DFT results

When fluorite-type CoSi2 in Fm-3m (+1.6% biaxial strain in the (001) plane) is calculated with vdW-DF2, the density of states within about 0.2 eV of the Fermi energy is 0.418 states/eV per atom, the mean magnitude of the group velocity on the Fermi surface is 6.465 10⁵ m/s, the energy relative to the unstrained structure is 3.224 meV per atom and the direction-averaged in-plane stress σ_ip (positive for tension) is 2.478 GPa. We ran DFT (PBE) on CdSiSe2 in P-6m2, No. 187 (same cell size and shape as CdSiS2) and found that its density of states within about 0.2 eV of the Fermi energy is 0.315 states/eV per atom. When intermetallic GaBi in P4/mmm, No. 123 (same cell size and shape as GaSb) is calculated with DFT (PBE), the density of states within about 0.2 eV of the Fermi energy is 0.466 states/eV per atom and the mean magnitude of the group velocity on the Fermi surface is 10.46 10⁵ m/s. We ran DFT (PBEsol) on Sc2PCl in Fmmm (at 3 GPa) and found that its density of states within about 0.2 eV of the Fermi energy is 0.609 states/eV per atom. We ran DFT (PBE) on the titanium platinum silicide TiPtSi2 in Pmn2_1, No. 31 (-0.75% (001) biaxial strain) and found that its density of states within about 0.2 eV of the Fermi energy is 0.432 states/eV per atom, its energy relative to the unstrained structure is 1.329 meV per atom and its direction-averaged in-plane stress σ_ip (positive for tension) is -1.880 GPa. When NbW in Cmmm (at 6 GPa) is calculated with DFT (PBE), the density of states within about 0.2 eV of the Fermi energy is 0.637 states/eV per atom. We ran r2SCAN+D3(BJ) on Na3SbAs2Br2 in Fmm2, No. 42 (remark: doubtful) and found that its density of states within about 0.2 eV of the Fermi energy is 0.312 states/eV per atom. When Ti3Co2NiSi3 in Amm2 (+2.25% biaxial strain in the (001) plane) is calculated with r2SCAN meta-GGA, the density of states within about 0.2 eV of the Fermi energy is 0.644 states/eV per atom. When CsCl-type NiAl ([110] axis strained uniaxially by +1%) is calculated with DFT (PBE), the density of states within about 0.2 eV of the Fermi energy is 0.429 states/eV per atom, the mean magnitude of the group velocity on the Fermi surface is 6.871 10⁵ m/s, the energy relative to the unstrained structure is 0.835 meV per atom and the tension-positive uniaxial stress is 2.283 GPa. We ran DFT (PBE) on the manganese cobalt boride MnCoB2 in Pmn2_1, No. 31 ([100] axis strained uniaxially by +0.8%) and found that its density of states within about 0.2 eV of the Fermi energy is 0.502 states/eV per atom, its near-E_F spin polarization is -47.96 %, its largest local magnetic moment (spin contribution) is 1.772 Bohr magnetons, its energy relative to the unstrained structure is 0.540 meV per atom and its tension-positive uniaxial stress is 2.773 GPa. When the hafnium niobium nitride Hf2NbN3 in I4/mmm, No. 139 (uniaxial [001] strain of +2.4%, laterally clamped) is calculated with r2SCAN meta-GGA, the density of states within about 0.2 eV of the Fermi energy is 0.291 states/eV per atom, the energy relative to the unstrained structure is 10.23 meV per atom and the tension-positive uniaxial stress is 11.99 GPa. We ran PBE+D3(BJ) on ordered Nb0.5Ta0.5O2 in Cm, No. 8 and found that its density of states within about 0.2 eV of the Fermi energy is 0.557 states/eV per atom. We ran DFT (PBEsol) on SnHgS2 in P4/mmm and found that its density of states within about 0.2 eV of the Fermi energy is 0.238 states/eV per atom. We ran rev-vdW-DF2+U on Sr2Ti2Sb2OF2 in I4/mmm, No. 139 (+1% (001) biaxial strain) and found that its density of states within about 0.2 eV of the Fermi energy is 0.387 states/eV per atom. When a freestanding sheet of WMoTe2S2 (biaxially strained in plane by +2.4%) is calculated with optB88-vdW, the density of states within about 0.2 eV of the Fermi energy is 0.356 states/eV per atom, the energy relative to the unstrained structure is 15.67 meV per atom and the mean in-plane 2D stress (positive = tensile) is 2.785 N/m. We ran MS2 on intermetallic Ru2PtNi in P3m1, No. 156 and found that its density of states within about 0.2 eV of the Fermi energy is 1.193 states/eV per atom and its mean magnitude of the group velocity on the Fermi surface is 3.257 10⁵ m/s. We ran DFT (PBEsol) on intermetallic NbMg in Pm-3m, No. 221 and found that its density of states within about 0.2 eV of the Fermi energy is 1.130 states/eV per atom and its mean magnitude of the group velocity on the Fermi surface is 3.454 10⁵ m/s. We ran DFT (PBEsol) on PtNi3Ge2Si2 in Pm, No. 6 ([001] axis strained uniaxially by +3%) and found that its density of states within about 0.2 eV of the Fermi energy is 0.337 states/eV per atom, its energy relative to the unstrained structure is 4.610 meV per atom and its tension-positive uniaxial stress is 3.822 GPa. We ran DFT (PBE) on HfNb2O6 in C2 (on the lattice of HfTi2O6) and found that its density of states within about 0.2 eV of the Fermi energy is 0.621 states/eV per atom. We ran DFT (PBEsol) on quaternary Heusler MnCoNiSn and found that its density of states within about 0.2 eV of the Fermi energy is 0.871 states/eV per atom, its mean magnitude of the group velocity on the Fermi surface is 3.200 10⁵ m/s, its near-E_F spin polarization is -45.19 % and its largest local magnetic moment (spin contribution) is 3.377 Bohr magnetons. We ran DFT-LDA on CaLaSn2O6 in R32 and found that its density of states within about 0.2 eV of the Fermi energy is 0.111 states/eV per atom. When FeB in Pnma is calculated with DFT (PBEsol), the density of states within about 0.2 eV of the Fermi energy is 0.792 states/eV per atom, the near-E_F spin polarization is -76.73 % and the largest local magnetic moment (spin contribution) is 1.164 Bohr magnetons. When it is measured, the ordered moment is 1.1 μB (for Fe, 4 K, magnetisation). We ran DFT (PBE) on the iridium cobalt nickel silicide IrCoNiSi6 in I4mm, No. 107 (+3% (001) biaxial strain) and found that its density of states within about 0.2 eV of the Fermi energy is 0.289 states/eV per atom, its energy relative to the unstrained structure is 10.66 meV per atom and its direction-averaged in-plane stress σ_ip (positive for tension) is 4.118 GPa. When intermetallic Ti2RhCu in P4/mmm, No. 123 is calculated with r2SCAN meta-GGA, the density of states within about 0.2 eV of the Fermi energy is 1.044 states/eV per atom and the mean magnitude of the group velocity on the Fermi surface is 2.206 10⁵ m/s. We ran DFT (PBE) on intermetallic TiCu in P4/nmm, No. 129 (-1.5% (001) biaxial strain) and found that its density of states within about 0.2 eV of the Fermi energy is 0.617 states/eV per atom, its mean magnitude of the group velocity on the Fermi surface is 3.801 10⁵ m/s, its energy relative to the unstrained structure is 3.721 meV per atom and its direction-averaged in-plane stress σ_ip (positive for tension) is -2.334 GPa. We ran r2SCAN meta-GGA on HfMoTiN3 in Imm2 and found that its density of states within about 0.2 eV of the Fermi energy is 0.373 states/eV per atom. We ran DFT (PBE) on Mg2PbSbBr3 in P4/mmm, No. 123 and found that its density of states within about 0.2 eV of the Fermi energy is 0.132 states/eV per atom. We ran rSCAN on WC-type MoN and found that its density of states within about 0.2 eV of the Fermi energy is 0.523 states/eV per atom and its mean magnitude of the group velocity on the Fermi surface is 6.541 10⁵ m/s. When the titanium nitride TiN is calculated with DFT-LDA, the density of states within about 0.2 eV of the Fermi energy is 0.387 states/eV per atom, the mean magnitude of the group velocity on the Fermi surface is 7.545 10⁵ m/s, the Hill-averaged shear modulus G_H is 215.7 GPa, the Hill-averaged Young's modulus is 530.1 GPa, the single-crystal elastic constant C11 is 695.2 GPa and the single-crystal elastic constant C12 is 141.1 GPa. In the lab, it shows a shear modulus of 192 GPa (cubic), a Young's modulus of 350 GPa, a C11 of 625 GPa (cubic) and a C12 of 165 GPa (cubic). When Ca3La3Sn2 in Pmmm is calculated with rSCAN, the density of states within about 0.2 eV of the Fermi energy is 0.898 states/eV per atom. When Sr2Ga3Al5 in P2 (at 1 GPa) is calculated with r2SCAN meta-GGA, the density of states within about 0.2 eV of the Fermi energy is 0.209 states/eV per atom. We ran DFT-LDA on monoclinic BaBiO3 in C2/m, No. 12 (remark: doubtful) and found that its density of states within about 0.2 eV of the Fermi energy is 0.046 states/eV per atom.